First-principles data

Calculations on fluorite-type SnO2 (space group Fm-3m) with LDA (remark: without LO-TO splitting) yield a highest zone-center phonon of 530 cm⁻¹. In the lab, SnO2 (rutile, P42/mnm) shows a highest zone-centre phonon of 779.5 cm⁻¹ (powder, 80 K, Raman spectroscopy).
With Stillinger-Weber (force field), we obtain for zinc blende ZnS (space group F-43m) (+0.5% (001) biaxial strain) (remark: without LO-TO splitting) a highest zone-center phonon of 472 cm⁻¹. Experiment gives unstrained ZnS (F-43m) a highest zone-centre phonon of 276.9 cm⁻¹ (inelastic neutron scattering at room temperature).
Calculations on Ga2AlSbAs2 (space group P3m1) with PBE (remark: without LO-TO splitting) yield a highest zone-center phonon of 354 cm⁻¹.
Calculations on LiIn2 (space group P-3m1) with PET-OMAD-S (machine-learned potential) (remark: without LO-TO splitting) yield a highest zone-center phonon of 311 cm⁻¹.
With LDA, we obtain for a sheet of GeTe (remark: without LO-TO splitting) a highest zone-center phonon of 192 cm⁻¹.
Calculations on antifluorite potassium monoxide (+0.8% [111] uniaxial strain) with LDA (remark: without LO-TO splitting) yield a highest zone-center phonon of 240 cm⁻¹.
Calculations on CdHg2Zn2Te5 (space group Imm2) (+2.25% strain along the [100] axis, no transverse cell relaxation) with Stillinger-Weber (force field) (remark: without LO-TO splitting) yield a highest zone-center phonon of 262 cm⁻¹.
Calculations on Mg2CdZn2O5 (space group R3m) with SevenNet-0+D3(BJ) (machine-learned potential) (remark: without LO-TO splitting) yield a highest zone-center phonon of 614 cm⁻¹.